Simulation summary

According to DFT (PBEsol), gamma′-Co$_4$N (uniaxial strain ∥ [111]: +0.8%) has a lattice constant a of 3.673 Å, a density of 8.373 g/cm³, a mean distance to the nearest neighbour of 1.987 Å, a shortest distance from N to its first shell of neighbours of 1.836 Å, a longest distance from N to its first shell of neighbours of 1.836 Å and a mean transverse strain of -0.271 %. In the lab, unstrained Co4N (Pm-3m) shows a = 3.738 Å.